First-principles data

Formula, Symmetry, System, Theory, Remark, Result, lab value
Ni2AuZn, -, "(100) surface slab, slab thickness of about 8 Å, indexed in the ordered cell, Au atoms nearest the surface replaced with Pt", HSE06 hybrid DFT, -, net magnetic moment μ 0.5 μB per atom, -
ordered ZrSe0.75Te1.25, Pm, "nanosheet, number of layers: 1", rVV10, -, density of states N(E) averaged over approximately EF ± 0.2 eV 0.238 states/eV per atom, -
BaAg2HfSe4, I222, "(010) surface, 11.4 Å film", sX-LDA, -, computed band gap 2.0 eV, -
HfTiAsP, P-3m1, -, BEEF-vdW, -, density of states N(E) averaged over approximately EF ± 0.2 eV 0.295 states/eV per atom, -
RbMgIrCl6, P312, "(11-20) surface, 9.4 Å film", HSE06 hybrid DFT, -, computed band gap 2.4 eV, -
W5RuIr4, P4/mmm, -, GGA-PBEsol, without LO-TO splitting, top zone-centre optical mode 215 1/cm, -
SrZnGa, Imm2, "neutral Ar interstitial defect, simulation box of 24 atoms", r²SCAN+SOC, -, density of states N(E) averaged over approximately EF ± 0.4 eV 0.351 states/eV per atom, -
CrRh3, P-6m2, "Cu substituting for Rh (next to 3 Cr and 9 Rh), 1 in 27", GGA-PBEsol, -, ΔE_sub 0.8 eV, -
TiWCo6Al4, Pmmm, -, GGA-PBEsol, -, volume 12 Å^3/atom, -
bronze-phase TiO2, -, "vanadium substituting for Ti (5-fold site), 1 out of 12", HSE06 hybrid DFT, -, computed largest eigenvalue gap in the neighborhood of the Fermi level 3.178 eV; computed HOMO-LUMO gap 3.178 eV; total magnetization of the cell 1 Bohr magnetons; largest local magnetic moment (spin contribution) 0.775 Bohr magnetons, "TiO2 (TiO2 (B), C2/m): band gap = 3.0 eV (n-type)"
Cs2BaSrTe2F2, P4mm, -, GGA-PBEsol, -, volume 32 Å^3/atom, -
wurtzite ZnSe, P63mc, "Re substituting for Zn, 1 in 24", r²SCAN+D3(BJ), -, total magnetization of the cell 1 Bohr magnetons; largest local magnetic moment (spin contribution) 0.523 Bohr magnetons, -
La4Ru4SnGeSi2, I4mm, -, HSE06 hybrid DFT, -, density of states N(E) averaged over approximately EF ± 0.4 eV 0.578 states/eV per atom; VRH shear modulus G 41.01 GPa; Young's modulus (Voigt–Reuss–Hill average) 103.2 GPa; highest Γ-point phonon frequency of the simulation cell 341.9 1/cm; alloy formation enthalpy from the P4mm parent compounds La2Ru2GeSi and La2Ru2SnSi 9.015 meV per atom; Poisson's ratio (Hill) 0.258, -
SiS2, P2_1/c, "Mo substituting for Si, 1 out of 12", r²SCAN+D3(BJ), -, total magnetization of the cell 2 Bohr magnetons; largest local magnetic moment (spin contribution) 1.302 Bohr magnetons, -
Y7Co2Te2, Imm2, "P substituting for Te (8-fold site), 1 out of 6", r²SCAN+rVV10+SOC, -, density of states N(E) averaged over approximately EF ± 0.4 eV 0.863 states/eV per atom, -
Mn2CoZn, F-43m, -, GGA-PBEsol, doubtful, unit-cell edge length a 5.682 angstrom; volumetric mass density 8.477 g/cm3; ⟨dNN⟩ 2.461 angstrom; shortest interatomic distance 2.461 angstrom, -
InGeTe3, P-31m, -, PET-OMat-S+D3(BJ) (machine-learned potential), -, volume 31 Å^3/atom, -
(101)-oriented Zr4CoPd surface, P4/mcc, d_slab = 4.1 Å, EAM (force field), -, surface energy 1.7 J/m2, -
AgInSeSO8, Cm, -, HSE06 hybrid DFT, -, computed band gap 3.6 eV, -
MgPd5Zn2, I4/mmm, -, PET-OMAD-S (machine-learned potential), -, volume 14 Å^3/atom, -
Sn3PO4F3, P1, "S substituting for O (1-fold site), 1 in 12", r²SCAN+rVV10, -, ΔE_sub 3.1 eV, -
(101)-oriented MgSc2Pd3 surface, P4/mmm, d_slab = 9.3 Å, HSE06 hybrid DFT, -, computed band gap 0.0 eV, -
YPd2Sn, P6_3/mmc, -, PET-MAD-S 1.6 (machine-learned potential), -, volume 20 Å^3/atom, YPd2Sn (Fm-3m): volume = 18.96 Å³/atom (diffraction)
GaAl4BN6, P3, "C substituting for N (site 1 of 4), 1 out of 18", GGA-PBEsol, -, ΔE_sub 4.9 eV, -